Simulation summary

B35 FeGe, +2.4% shear, axes [0001] and [1-100]; GGA-PBE; electronic density of states near the Fermi level (within about 0.2 eV) 0.705 states/eV per atom; spin polarization near E_F -41.94 %; largest local magnetic moment (spin contribution) 1.536 μ_B; vs measured: unstrained FeGe (P6/mmm): ordered moment = 1.7 μB (for Fe, roughly)
SrAl2Si2 in #164; PW91; electronic density of states near the Fermi level (within about 0.2 eV) 0.130 states/eV per atom
MoMn in #65, uniaxial ε_[100] = +1%, ε_⊥ = 0; GGA-PBEsol; electronic density of states near the Fermi level (within about 0.2 eV) 0.991 states/eV per atom; average Fermi velocity 4.255 10⁵ m/s; spin polarization near E_F 38.51 %; largest local magnetic moment (spin contribution) 1.575 μ_B; strain energy 1.258 meV atom⁻¹; applied uniaxial stress (σ > 0 for tension) 3.142 GPa
In3Bi in #225; r²SCAN; electronic density of states near the Fermi level (within about 0.2 eV) 0.522 states/eV per atom
K2TaNbS6 in #25; GGA-PBE; electronic density of states near the Fermi level (within about 0.2 eV) 0.128 states/eV per atom
AlSbNP in #156; DFT-LDA; electronic density of states near the Fermi level (within about 0.2 eV) 0.159 states/eV per atom; average Fermi velocity 5.395 10⁵ m/s
YBr in #164; r²SCAN; electronic density of states near the Fermi level (within about 0.2 eV) 1.361 states/eV per atom; average Fermi velocity 2.049 10⁵ m/s
Ni3Cu3In2 in #166; GGA-PBEsol; electronic density of states near the Fermi level (within about 0.2 eV) 0.545 states/eV per atom
MgPbBi2 in P4/mmm, +1.2% biaxial strain in the (001) plane; GGA-PBEsol; electronic density of states near the Fermi level (within about 0.2 eV) 0.497 states/eV per atom; average Fermi velocity 9.051 10⁵ m/s; average in-plane normal stress (+ tensile, − compressive) 0.746 GPa
GaBNP in #156, pressure: 0.5 GPa; rev-vdW-DF2; electronic density of states near the Fermi level (within about 0.2 eV) 0.151 states/eV per atom; average Fermi velocity 11.97 10⁵ m/s
MoSn2Se6 in #12; DFT-LDA (remark: not the ground state); electronic density of states near the Fermi level (within about 0.2 eV) 0.635 states/eV per atom; largest local magnetic moment (spin contribution) 0.000 μ_B
Rh in #225; rSCAN; electronic density of states near the Fermi level (within about 0.2 eV) 1.254 states/eV per atom; average Fermi velocity 6.331 10⁵ m/s; G_VRH 162.8 GPa; E_VRH 409.8 GPa; elastic constant C11 446.9 GPa; elastic constant C12 200.9 GPa; vs measured: shear modulus = 149.19 GPa (298 K, average of experimental values), Young's modulus = 378.54 GPa, C11 = 413 GPa (single crystal), C12 = 194 GPa (fcc, 300 K)
ZnO in P42/mmc; r²SCAN (remark: doubtful); electronic density of states near the Fermi level (within about 0.2 eV) 0.023 states/eV per atom
Pb4SiC3 in P3m1; GGA-PBEsol; electronic density of states near the Fermi level (within about 0.2 eV) 0.305 states/eV per atom
ZrCu2Hg in #225; GGA-PBE; electronic density of states near the Fermi level (within about 0.2 eV) 0.344 states/eV per atom; average Fermi velocity 5.567 10⁵ m/s; G_VRH 48.34 GPa; E_VRH 128.1 GPa; elastic constant C11 156.4 GPa; elastic constant C12 105.2 GPa
B2 RhAl, pressure: 3 GPa; rSCAN; electronic density of states near the Fermi level (within about 0.2 eV) 0.249 states/eV per atom; average Fermi velocity 6.115 10⁵ m/s
Ti2ZrS3Se3 in #156, uniaxial [1-100] strain of +1.5%; rev-vdW-DF2 (remark: doubtful); electronic density of states near the Fermi level (within about 0.2 eV) 0.221 states/eV per atom
HfZrSe2Te2 in #6, uniaxial [001] strain of -0.8%; DFT-LDA; electronic density of states near the Fermi level (within about 0.2 eV) 0.222 states/eV per atom; strain energy 0.566 meV atom⁻¹; applied uniaxial stress (σ > 0 for tension) -0.747 GPa
ScNbMo2Fe2 in #44, uniaxial [010] strain of +1%; TPSS; electronic density of states near the Fermi level (within about 0.2 eV) 0.973 states/eV per atom
PbCu2 in #139, using the MgCu2 cell parameters; GGA-PBEsol; electronic density of states near the Fermi level (within about 0.2 eV) 0.380 states/eV per atom; average Fermi velocity 9.288 10⁵ m/s
CsAgF3 perovskite, (001)-plane biaxial strain: +4.5%; GGA-PBEsol; electronic density of states near the Fermi level (within about 0.2 eV) 0.195 states/eV per atom
MnPtNiGa in #216; GGA-PBEsol; electronic density of states near the Fermi level (within about 0.2 eV) 0.624 states/eV per atom; average Fermi velocity 4.793 10⁵ m/s; spin polarization near E_F -29.48 %; largest local magnetic moment (spin contribution) 3.485 μ_B
YNi2Si2 in #139; GGA-PBE; electronic density of states near the Fermi level (within about 0.2 eV) 0.607 states/eV per atom
PtAl2 in #225, using the PtIn2 cell parameters; optB88-vdW; electronic density of states near the Fermi level (within about 0.2 eV) 0.476 states/eV per atom; average Fermi velocity 8.926 10⁵ m/s
Si4CGe3 in #38, uniaxial [010] strain of +1%; GGA-PBEsol; electronic density of states near the Fermi level (within about 0.2 eV) 0.128 states/eV per atom; strain energy 0.924 meV atom⁻¹; applied uniaxial stress (σ > 0 for tension) 1.563 GPa
bcc Fe in Im-3m; AM05; electronic density of states near the Fermi level (within about 0.2 eV) 0.931 states/eV per atom; average Fermi velocity 4.065 10⁵ m/s; spin polarization near E_F 47.67 %; largest local magnetic moment (spin contribution) 2.178 μ_B; vs measured: ordered moment = 2.22 μB (bcc, for Fe, polarised neutron diffraction)
ZrNiSi2 in Pmn21, +0.8% biaxial strain in the (001) plane; r²SCAN; electronic density of states near the Fermi level (within about 0.2 eV) 0.259 states/eV per atom
orthorhombic NiGe; DFT-LDA; electronic density of states near the Fermi level (within about 0.2 eV) 0.306 states/eV per atom
TiCo in #129; r²SCAN+rVV10; electronic density of states near the Fermi level (within about 0.2 eV) 0.629 states/eV per atom; average Fermi velocity 2.900 10⁵ m/s; spin polarization near E_F -25.26 %; largest local magnetic moment (spin contribution) 1.702 μ_B
Ir2PtCoSi4 in Pm; r²SCAN; electronic density of states near the Fermi level (within about 0.2 eV) 0.240 states/eV per atom
Co5PdGe2Si in #38, pressure: 3 GPa; TPSS; electronic density of states near the Fermi level (within about 0.2 eV) 0.676 states/eV per atom; spin polarization near E_F -39.08 %; largest local magnetic moment (spin contribution) 1.013 μ_B
HfTi2CN2 in #164; GGA-PBE; electronic density of states near the Fermi level (within about 0.2 eV) 0.331 states/eV per atom